Simulation summary

With HSE06, we obtain for zincblende ZnPo(110) surface (15.5-Å-thick slab) a calculated E_g^dir of 1.123 eV. Calculations on tetragonal Fe4 Ir5 V4 in I4/m, no. 87 with PBEsol+DMFT yield a maximum dynamically screened moment of a d shell in the paramagnetic state of 0.509 Bohr magnetons, a maximum short-time (τ = 0) d-shell moment of 1.893 Bohr magnetons and a quasiparticle mass renormalization of 1.450. Calculations on orthorhombic Cr1 F1 I3 Tl2 in Immm, no. 71 with HSE06 (remark: doubtful) yield a calculated E_gap of 1.32 eV. With r2SCAN, we obtain for monoclinic Al6 As1 Sb5 in C2, no. 5 a formation energy of -0.32 eV per atom. Calculations on a nanosheet of trigonal Fe1 Ta1 Te2 in P3m1, no. 156 (1 ML) with r2SCAN+rVV10 yield a cleaving energy of 0.34 J m⁻². Calculations on tetragonal Ag1 Li1 Mo1 O4(100) surface in I-4, no. 82 (10.1-Å-thick slab) with r2SCAN yield an ionization energy of 7.13 eV. Calculations on an In dopant on a Sn site in monoclinic ordered BeSnP1.5As0.5 in C2, no. 5 (on 1 of 8 sublattice sites) with LDA yield a calculated widest gap in the density of states around E_F of 0.705 eV and a calculated HOMO-LUMO gap of 0.000 eV. Calculations on a neutral Cd vacancy (site 2 of 4) in monoclinic ordered CdS0.75Te0.25 in Pm, no. 6 (periodic cell with 32 atoms) with r2SCAN+rVV10 (remark: doubtful) yield a total magnetic moment per cell of 0.296 Bohr magnetons and a maximum local spin moment of 0.054 Bohr magnetons. In experiments on I2 Pb1 (R-3m), the band gap is 2.8 eV (film, 2 layers, scanning tunnelling spectroscopy). With r2SCAN, we obtain for a nanosheet of trigonal I2 Pb1 in P3m1, no. 156 (1 ML) a calculated E_gap of 2.98 eV. With MS-PBEl, we obtain for In3GaAl4N8 in Pm a calculated widest gap in the density of states around E_F of 1.660 eV and a calculated HOMO-LUMO gap of 1.660 eV. Calculations on a Na dopant on a Sn site in rhombohedral Au5 Sn1 in R32, no. 155 (on 1 of 4 sublattice sites) with TM (remark: doubtful) yield a DOS near E_F (about ±0.4 eV) of 0.325 states/eV per atom. Calculations on Pd3NiGe4 in Pm with PBEsol yield a calculated E_gap of 0.00 eV. Calculations on tetragonal H4 K2 Mg1(001) surface in I4/mmm, no. 139 (6.7-Å-thick slab) with PBEsol+D3 yield an ionization energy of 3.53 eV. Calculations on tetragonal As1 Ba2(100) surface in I4/mmm, no. 139 (9.8-Å-thick slab) with r2SCAN yield a calculated E_gap of 0.00 eV. Calculations on an Os dopant on a Ru site in tetragonal Ru1 Sn2 in I4/mcm, no. 140 (dopant: Os, 25%) with HISS yield a DOS near E_F (about ±0.4 eV) of 0.405 states/eV per atom. With PBEsol, we obtain for monoclinic Ir5 Mo1 in C2/m, no. 12 an atomic volume of 14.2 Å³/atom. With rSCAN, we obtain for orthorhombic Au1 Br4 K1 Rb1 in Pmmm, no. 47 a formation energy of -1.31 eV per atom. Calculations on Pd7CuAs2 in I4/mmm with r2SCAN+SOC yield a DOS near E_F (about ±0.4 eV) of 0.463 states/eV per atom. With r2SCAN, we obtain for Au5Zn2Ga2 in C2/m a calculated E_gap of 0.00 eV. Calculations on a (110) film of YScCu (about 12 Å thick (on the ordered crystal's own axes), with Pd for the outermost Cu) with BLYP (remark: doubtful) yield a vacuum work function of 2.17 eV. Calculations on tetragonal Al4 Ni3 Rh1(110) surface in P4/mmm, no. 123 (4.1-Å-thick slab) with r2SCAN+rVV10 yield a vacuum work function of 4.86 eV. Calculations on a Pb dopant on an As site (site 1 of 4) in anorpiment (As2S3) in P-1, no. 2 (on 1 of 16 sublattice sites) with B3LYP (remark: doubtful) yield a total magnetic moment per cell of 1 Bohr magnetons. Calculations on monoclinic Pb1 S1 Se1 Sn1(010) surface in P21/m, no. 11 (8.4-Å-thick slab) with r2SCAN yield an electron affinity (EA) of 3.38 eV. Calculations on trigonal Pb6 Se5 Te1(10-10) surface in P-3m1, no. 164 (11.3-Å-thick slab) with HSE06 yield an electron affinity (EA) of 3.94 eV. With r2SCAN+D3(BJ), we obtain for a nanosheet of rhombohedral Hf2 Se6 Ta1 in R-3, no. 148 (1 ML) a formation energy of -1.21 eV per atom. With r2SCAN, we obtain for tetragonal Au1 Mg2 Rh1(110) surface in P4/mmm, no. 123 (13.7-Å-thick slab) a γ_surf of 1.30 J m⁻². With vdW-DF3-opt1, we obtain for the (0001) surface of D024 TiPt3 in P63/mmc (11.2 Å film) a calculated E_gap of 0.00 eV. With sX-LDA, we obtain for rhombohedral Mg1 Pb1 Se2(11-20) surface in R3m, no. 160 (12.0-Å-thick slab) a calculated E_g^dir of 1.873 eV. Calculations on a neutral Sb vacancy in monoclinic Au2 Pd5 Sb1 in C2/m, no. 12 (periodic cell with 32 atoms) with r2SCAN (remark: doubtful: the average over energy may be far from the value at the Fermi level itself, and can even change the other way) yield a DOS near E_F (about ±0.4 eV) of 0.616 states/eV per atom. Calculations on a Co dopant on an Ir site in trigonal Bi2 Ir1 Mg6 in P31m, no. 157 (on 1 of 6 sublattice sites) with MACE-MPA-0 (machine-learned potential) yield a substitution energy E_sub of 1.64 eV. With r2SCAN+D3(BJ), we obtain for Sb substituting for Si in SiSSe in Cmmm (1 in 8) a total magnetic moment per cell of 1 Bohr magnetons and a maximum local spin moment of 0.177 Bohr magnetons. With r2SCAN, we obtain for tetragonal La2 Sr1(110) surface in I4/mmm, no. 139 (10.6-Å-thick slab) an avg. NN distance r_NN of 3.652 Å, a height difference between the highest and lowest nuclei in the film of 8.868 Å and a shortest interatomic distance d_min of 3.494 Å.